ZnCdSSe (P3m1, no. 156), under biaxial strain of +2.4% in the (0001) plane, other dimensions fixed by SevenNet-0 (machine-learned potential) (remark: without LO-TO splitting) → top optical phonon 246 cm-1
InVO4 (indium vanadate) (I41/a, no. 88), in the YVO4 lattice by DFT-PBEsol (remark: without LO-TO splitting) → top optical phonon 776 cm-1; vs measured: unstrained InVO4 (Cmcm): highest zone-centre phonon 918 cm⁻¹ (Raman)